Computed values

Calculations on TiICl3 in P21/m with DFT-HSE06 yield a theoretical band gap of 2.8 eV.
With DFT-r2SCAN, we obtain for Ta2GeB in No. 194 a theoretical band gap of 0.0 eV.
With DFT-HSE06, we obtain for C6H20CoN2O12 in No. 2 a theoretical band gap of 4.8 eV.
With DFT-HSE06, we obtain for Cs2TeF7 in No. 15 a theoretical band gap of 1.6 eV.
Calculations on K3NpV2Se6 in No. 12 with DFT-HSE06 yield a theoretical band gap of 0.1 eV.
Calculations on La6UO12 in No. 148 with DFT-HSE06 yield a theoretical band gap of 3.7 eV.
Calculations on BiReO4(OH)2 in No. 1 with DFT-HSE06 yield a theoretical band gap of 3.5 eV.
With DFT-HSE06, we obtain for Fr2KGdBr6 in No. 225 a theoretical band gap of 5.4 eV.
With DFT-HSE06, we obtain for BaAu2SnTe4 in I222 a theoretical band gap of 0.4 eV.
When Cu2NiGeS4 (I-4) is measured, the band gap is 1.8 eV (film). With DFT-HSE06, we obtain for Cu2NiGeS4 in No. 5 a theoretical band gap of 1.2 eV.
With DFT-HSE06, we obtain for RbCr2RhO8 in No. 12 a theoretical band gap of 2.1 eV.
With DFT-r2SCAN, we obtain for Gd3N2S in No. 164 a theoretical band gap of 0.0 eV.
Calculations on RbAgPuTe3 in No. 63 with DFT-HSE06 (remark: HSE06 closes the semilocal gap, though in our runs on magnetic salts it nearly always widened so narrow a gap, so its electrons may have settled in another state) yield a theoretical band gap of 0.0 eV.
With DFT-r2SCAN, we obtain for Sr5Rh in Pnma a theoretical band gap of 0.0 eV.
With r2SCAN+U, we obtain for Ce5C2Cl9 in P-1 a theoretical band gap of 1.6 eV.
With r2SCAN+rVV10, we obtain for AuCl in No. 138 a theoretical band gap of 2.1 eV.